At the DFT-r2SCAN level, chalcopyrite InGaAs2 shows a cell parameter a of 5.899 Å, a c of 11.70 Å, a density ρ of 5.454 g/cm^3, a ⟨dNN⟩ of 2.507 Å and a mean interatomic distance between arsenic and its 4 nearest neighbouring atoms of 2.550 Å.

At the r²SCAN+rVV10 level, the hafnium vanadium platinum sulfide HfVPtS6 (P3m1) shows a density ρ of 5.795 g/cm^3, a ⟨dNN⟩ of 2.436 Å, a cell parameter a of 3.505 Å, a c of 16.61 Å and a mean V-site bond distance (CN = 6) of 2.416 Å.

According to r²SCAN+rVV10, Ti2Mo2Se5Te3 (P3m1) (+3% isotropic strain within the (0001) plane) has a volume of 24.4 Å^3/atom.

At the DFT-r2SCAN level, the Ti-Mo compound Ti3Mo (Immm) (cell parameters taken from V3Mo) shows an electron-phonon coupling constant λ of 1.198 and an electronic MFP λe (T = 300 K) of 1.823 nm.

According to DFT-PBEsol, the Cr-Mn-Ru compound CrMn2Ru (Fm-3m) (remark: doubtful) has a lowest q = 0 optical phonon frequency ν_opt (minus sign if imaginary) of 176.8 cm^-1.

According to DFT-PBEsol, CdZn3TeSe3 (Pm) (remark: doubtful) has a low-frequency dielectric constant of 11.2.

At the GFN1-xTB (tight binding) level, Al3P2As (P63mc) shows a bulk modulus of 69 GPa.

According to DFT-PBEsol, the cobalt platinum nitride Co3PtN (Pm-3m) has an elastic modulus C44 of 100.3 GPa, a maximum spin magnetic moment on a single atom of 1.467 μ_B, an isotropic Poisson ratio (VRH) of 0.309, a polycrystalline longitudinal sound velocity of 5.888 km/s, an isotropic aggregate VS of 3.096 km/s and a Debye temperature from elastic constants of 470.1 K.

According to PBEsol+D3(BJ), H3S2 (P1) (under 1.5 GPa pressure) has a volume of 11.5 Å^3/atom.

At the DFT-PBEsol level, the lithium lanthanum aluminum oxide Li2LaAlO4 (I-42m) (remark: without LO-TO splitting) shows an ω_max(Γ) of 685 cm^-1.

According to SevenNet-l3i5 (machine-learned potential), the V-Fe-Co-Al compound VFeCoAl (F-43m) has a volume of 11.8 Å^3/atom.

Experiment gives unstrained PtGe (Pnma) a volume of 16.14 Å³/atom (diffraction). According to DFT-r2SCAN, orthorhombic PtGe (-1.5% isotropic strain within the (001) plane) has a volume of 16.2 Å^3/atom.

According to PET-OMat-S (machine-learned potential), Co3Ga2Ge2 (Immm) has a formation energy of -0.20 eV atom⁻¹.

At the DFT-PBEsol level, KPtO6I (P312) (-0.75% isotropic strain within the (11-20) plane) shows a lowest q = 0 optical phonon frequency ν_opt (minus sign if imaginary) of 105.9 cm^-1, a mean clamped-ion dielectric constant of 4.267 and a direction-averaged n(0) of 2.066.

At the mBEEF level, InO (I4/mmm) (at 2 GPa) shows a volume of 18.0 Å^3/atom.

At the PET-MAD-S 1.6 (machine-learned potential) level, the indium gallium antimonide In5GaSb6 (P3m1) (remark: without LO-TO splitting) shows an ω_max(Γ) of 205 cm^-1.

According to DFT-PBEsol, Mg4Mn4Si3Ge (I4mm) (remark: not the ground state) has a volume of 15.2 Å^3/atom.

At the GW (G0W0@r²SCAN) level, the lanthanum scandium copper oxide LaScCu2O4 (P-3m1) shows a calculated direct band gap of 3.511 eV.

According to TM, Ga2SiS (I-42d) has a CBM effective mass of 0.43 m_e.

At the DFT-HSE06 level, the Ti-In compound Ti5In (P2/m) shows a volume of 17.7 Å^3/atom.

According to DFT-r2SCAN, the lanthanum tungsten nitride LaWN3 (P21/m) has a shear modulus (VRH average) of 45.13 GPa, an E_VRH of 118.1 GPa, an isotropic Poisson ratio (VRH) of 0.309, a polycrystalline longitudinal sound velocity of 4.756 km/s and an isotropic aggregate VS of 2.502 km/s.

At the GW (G0W0@r²SCAN) level, Tl2HfBr2I4 (C2/m) shows a calculated direct band gap of 3.789 eV.

According to DFT-HSE06, the barium magnesium oxide Ba3MgO (Pm-3m) has a lowest q = 0 optical phonon frequency ν_opt (minus sign if imaginary) of 20.33 cm^-1.

According to BEEF-vdW, Mo4GeSi7 (Pmm2) has a volume of 13.8 Å^3/atom.

At the DFT-r2SCAN level, the Sr-Al-Pd-Ga compound SrAlPd2Ga (I-4m2) shows a formation energy of -0.72 eV atom⁻¹.

At the r²SCAN+D3(BJ) level, the zinc hafnium bismuth antimonide Zn2Hf2BiSb (Imma) shows an electronic DOS in a window of about ±0.4 eV centered on the Fermi energy of 0.373 states/eV per atom.

According to HSE12, the Sc-Pt-Cu-In compound ScPtCuIn (F-43m) has a lowest q = 0 optical phonon frequency ν_opt (minus sign if imaginary) of 77.28 cm^-1.

At the v2-sregTM level, the barium strontium sulfide Ba2SrS3 (Immm) shows a mh* (harmonic average over directions) of 0.616 m_e.

According to PET-OMat-S (machine-learned potential), In4NAs3 (R3m) (-0.8% biaxial strain in the (0001) plane) has a volume of 25.7 Å^3/atom.

At the DFT-PBEsol level, the aluminum gallium arsenide Al4GaAs5 (Imm2) (remark: without LO-TO splitting) shows an ω_max(Γ) of 361 cm^-1.

According to DFT-r2SCAN, Ga2Al2P3N (R3m) has a lowest q = 0 optical phonon frequency ν_opt (minus sign if imaginary) of 70.01 cm^-1.

At the DFT-HSE06 level, the cobalt silicide CoSi2 (I4/mcm) (remark: without LO-TO splitting) shows an ω_max(Γ) of 444 cm^-1.